DFT results

1. antifluorite Mg2Sn (space group Fm-3m), +3% shear strain between [001] and [110]: PET-OMAD-S (machine-learned potential) (remark: without LO-TO splitting) highest optical phonon frequency at Γ 214 cm-1 [experiment: unstrained Mg2Sn (antifluorite, Fm-3m): highest zone-centre phonon = 221 cm⁻¹ (ceramic, 300 K, Raman spectroscopy)]
2. tin silicide SnSi4 (space group R-3m): PBE (remark: doubtful: the gap is so narrow that the bands may be crossed or inverted) calculated band gap E_g 0.12 eV